Compound	Symmetry	System	Method	Result	experimental value
Bi2In4Te9	P21/m	(101) surface	HSE06, as a correction to r2SCAN+rVV10	ionization energy (HSE06) 4.81 eV; HSE06 electron affinity of the most stable surface 3.95 eV	-
double perovskite Ca3WO6	-	-	r2SCAN+U	V/N 12.8 Å³ per atom	volume = 12.91 Å³/atom (diffraction)